DFT results

Task: estimate the HSE06 result for KV3O8 in P21/m.
Answer: theoretical band gap Eg 3.5 eV
In experiments on it, the band gap is 1.91 eV (powder, diffuse reflectance).

Task: estimate the HSE06 result for hexagonal YGaO3 in P63cm.
Answer: theoretical band gap Eg 4.7 eV

Q: What does DD-r2SCANH with spin-orbit coupling give for K3YF6 in P21/c?
A: The theoretical band gap Eg is 12.7 eV.

Q: What does r2SCAN+rVV10 give for Ba3ScSb3 in R3c?
A: The theoretical band gap Eg is 0.7 eV.

Q: What does an optimally tuned hybrid with spin-orbit coupling give for ordered ZnSn0.5Si0.5N2 in Pc?
A: The theoretical band gap Eg is 3.2 eV.

Task: estimate the HSE06 result for K16Na16SiO3(TeO3)15 in P3.
Answer: theoretical band gap Eg 4.7 eV

Task: estimate the DD-r2SCANH with spin-orbit coupling result for MgAl2GeN4 in I-42m.
Answer: theoretical band gap Eg 5.6 eV

Q: What does r2SCAN+rVV10 give for Ag2CdGeTeSe3 in P1?
A: The theoretical band gap Eg is 0.7 eV.